Calculated properties

## MgSnTe2 [No. 166], pressurized to 2 GPa
DFT-r2SCAN results
volume: 28.3 Å³ per atom

## ordered CdS0.25Te0.75 [No. 121]
DFT-r2SCAN results
mean electron effective mass: 0.10 electron masses

## Ag2HfSeTe2 [No. 36]
PET-OMat-S (machine-learned potential) results
formation energy: -0.48 eV per atom

## B2 RuAl [No. 221], uniaxially strained by -1.5% along [111]
DFT-PBEsol results
volume: 13.1 Å³ per atom
measured: unstrained RuAl (Pm-3m): volume = 13.39 Å³/atom (diffraction)

## MgAl2Te4 [No. 166]
r²SCAN+D3(BJ) results
formation energy: -0.65 eV per atom

## SrCr2C2 [No. 139]
HISS results
density of states within about 0.2 eV of the Fermi level: 0.085 states/eV per atom
spin polarisation near the Fermi level: 95.46 %
largest spin moment on one atom: 2.885 μB

## GaAl2N3 [No. 44], +1.5% [001] uniaxial strain, lateral dimensions fixed
DFT-PBEsol results
lowest optical phonon at the zone centre (negative if imaginary): 208.4 cm⁻¹
mean electronic relative permittivity: 5.029
long-wavelength refractive index (mean over directions): 2.243
measured: GaAl2N3 (alloy, P63mc): refractive index = 2.174 (film, in the basal plane, prism coupling at 632.8 nm)

## 9R perovskite BaSiO3, biaxial ε_∥ = -1.2%, (11-20) plane
rigid-ion Morse (force field) results
energy relative to the unstrained cell: 3.499 meV/atom
mean in-plane stress, positive in tension: -3.847 GPa

## Hf3VC4 [No. 47], with the lattice vectors of Hf3TaC4
LAK results
density of states within about 0.2 eV of the Fermi level: 0.292 states/eV per atom

## Fe3Pt6MnNi2 [No. 12]
PBEsol+SOC results
remark: not the ground state
net magnetic moment: 1.30 μB per atom

## Ga3Al3N4As2 [P3m1]
PET-OMat-S (machine-learned potential) results
elastic constant C44: 56.47 GPa
Poisson's ratio (Hill average): 0.274
Vickers hardness (empirical estimate): 8.787 GPa
longitudinal speed of sound in a polycrystal: 6.322 km/s
transverse speed of sound in a polycrystal: 3.526 km/s
elastic Debye temperature: 477.5 K

## AgNi7 [P4/mmm]
DFT (LDA) results
density of states within about 0.2 eV of the Fermi level: 1.624 states/eV per atom
spin polarisation near the Fermi level: -75.84 %
largest spin moment on one atom: 0.616 μB

## ordered Mg0.5Zn0.5ZrRh [No. 74]
vdW-DF3-opt1 results
volume: 16.8 Å³ per atom

## SnGeSi6 [Pmm2], +4.5% shear strain between [010] and [001]
DFT-HSE06 results
remark: without LO-TO splitting
highest zone-center phonon frequency: 501 cm⁻¹

## CGe3 [No. 115]
WC results
volume: 17.0 Å³ per atom

## LiCaSb [No. 129]
DFT-r2SCAN results
formation energy: -1.09 eV per atom